DFT results

[r2SCAN] InBP2 in P-4m2: E_form = -0.04 eV atom⁻¹
[LDA] ZrSn4S10 in P-3m1: calculated band gap = 0.77 eV
[LDA] Au9HgSn2 in C2, +3% biaxial strain in the (001) plane: calculated band gap = 0.00 eV
[rev-vdW-DF2] TiPt3Se8 in C2/m, -2.4% biaxial strain in the (100) plane: calculated band gap = 0.00 eV
[PBEsol] CdMnS2 in Cm: reciprocal of the direction-averaged inverse hole effective mass = 0.200 m0, maximum local spin moment = 4.061 μB
[PET-MAD-S 1.6 (machine-learned potential)] PbSi5C6 in P3m1, +1.6% biaxial strain in the (10-10) plane: V/N = 11.9 Å^3/atom
[r2SCAN] Pb3STe2 in I4/mmm, +1.6% biaxial strain in the (001) plane: out-of-plane strain normal to (001) = -0.281 %
[PBEsol] D022-TiGa3 in I4/mmm: density of states N(E) averaged over approximately EF ± 0.2 eV = 0.356 states/eV per atom, average vF = 5.576 10⁵ m/s
[HSEsol] Si6Ge5C in Cm, +1.8% shear strain between [001] and [010]: calculated band gap = 0.65 eV
[PBE] CaMn2Sb2 in P-3m1, at 2 GPa: maximum local spin moment = 3.755 μB; vs observed: CaMn2Sb2 (P-3m1) at ambient pressure: ordered moment 3.4 μB (for Mn, neutron diffraction)
[PBE] Rb4PtPdF12 in R-3m, -2.4% biaxial strain in the (0001) plane: lattice constant a = 6.090 angstrom, lattice constant c = 31.23 angstrom, mass per unit volume = 4.327 g/cm³, mean nearest-neighbour distance = 2.202 angstrom, minimum first-shell distance around F = 1.948 angstrom, distance from F to its farthest first-shell neighbor = 1.968 angstrom
[LDA] ZnSnO3 in C2/m (remark: doubtful): reciprocal of the direction-averaged inverse hole effective mass = 2.835 m0
[revPBE] ScSbSe2Te, ultrathin sheet: calculated smallest valence-to-conduction band gap at the same k-point = 0.660 eV
[PBE] Mn8Fe4B in Fd-3m: maximum local spin moment = 2.620 μB
[PBEsol] NbSnSe4, ultrathin sheet: density of states N(E) averaged over approximately EF ± 0.2 eV = 0.432 states/eV per atom
[PBE] ordered Cd0.5Zn0.5O in P3m1, +2% biaxial strain in the (0001) plane: lowest zone-center optical phonon frequency (negative if imaginary) = 71.21 cm^-1
[r2SCAN+D3(BJ)-ATM] wurtzite InAs (remark: without LO-TO splitting): highest-frequency Γ mode without LO–TO splitting = 215 cm^-1; vs observed: InAs (P63mc): highest zone-centre phonon 217.2 cm⁻¹ (nanostructure, 78 K, Raman scattering)
[PBEsol] Nb2Cr2CN in P4mm: lattice constant a = 3.037 angstrom, lattice constant c = 7.214 angstrom, mass per unit volume = 7.883 g/cm³, mean nearest-neighbour distance = 2.041 angstrom, minimum first-shell distance around N = 1.972 angstrom, distance from N to its farthest first-shell neighbor = 2.253 angstrom
[PBEsol] NbW in Cmmm: density of states N(E) averaged over approximately EF ± 0.2 eV = 0.611 states/eV per atom, average vF = 7.629 10⁵ m/s
[PET-MAD-S 1.6 (machine-learned potential)] SnGe2O6 in C2/c, +1% biaxial strain in the (001) plane, other dimensions held: strain energy per atom = 1.603 meV per atom, average in-plane normal stress (+ tensile, − compressive) = 1.856 GPa
[r2SCAN] Fe3Ni2 in C2/m, +2.4% biaxial strain in the (100) plane: maximum local spin moment = 2.832 μB; vs observed: unstrained Fe0.6Ni0.4 (alloy, Fm-3m): ordered moment 2.44 μB (polycrystal, for Fe, 298 K, disordered, neutron scattering)
[PBEsol] TiCr3O6 in R3, -2% uniaxial strain along [1-100]: V/N = 9.5 Å^3/atom
[PBE0] Al2O3 in R-3 (remark: doubtful: it includes the strain energy of another functional's geometry): relative energy vs. the R-3c polymorph = 73.72 meV per atom
[HSE03] CsCoCl3 in P6_3/mmc: net spin moment = 0.60 μB/atom